Calculated properties

We ran PBE on Mn3Co3AsP2 (space group P-62m, no. 189) and found that its volume is 12 Å³ per atom.
When Pb2SSe (space group C2/m, no. 12) is calculated with PBEsol, the volume is 27 Å³ per atom.
We ran PET-OMat-S (machine-learned potential) on copper iron selenide (space group R-3m, no. 166) (C2/m starting geometry) and found that its volume is 17 Å³ per atom. Experimentally, CuFeSe2 (P-42c) has a volume of 21.12 Å³/atom (diffraction).
When cubic Ag2O (space group Pn-3m) is calculated with RPBE, the volume is 20 Å³ per atom. When it is measured, the volume is 17.50 Å³/atom (diffraction).
We ran PBE+U on Y2CrMnO6 (space group P21/c) and found that its volume is 12 Å³ per atom.
We ran PBE on layered perovskite Sr2RuO4 (space group I4/mmm) and found that its volume is 14 Å³ per atom. When Sr2RuO4 (I4/mmm) is measured, the volume is 13.63 Å³/atom (295 K, diffraction).
We ran PET-OMAD-S (machine-learned potential) on TiNbC (space group P3m1, no. 156) ((0001) in-plane biaxial strain of -1%) and found that its volume is 13 Å³ per atom.
When Ga2Al2As3Bi (space group Pm, no. 6) (uniaxial strain ∥ [100]: +1%) is calculated with GFN1-xTB (tight binding), the volume is 26 Å³ per atom.
We ran SevenNet-0 (machine-learned potential) on ZrSi (space group F-43m) (at 12 GPa) and found that its volume is 24 Å³ per atom. When ZrSi (Cmcm) at ambient pressure is measured, the volume is 17.49 Å³/atom (diffraction).
When L12 AgAu3 ((001) in-plane biaxial strain of +1%) is calculated with r2SCAN, the volume is 17 Å³ per atom.
We ran r2SCAN on LiInSnO4 (space group Pmc21, no. 26) and found that its volume is 12 Å³ per atom.
We ran PBE+D3(BJ) on PtMo2ReS8 (space group P3m1, no. 156) and found that its volume is 17 Å³ per atom.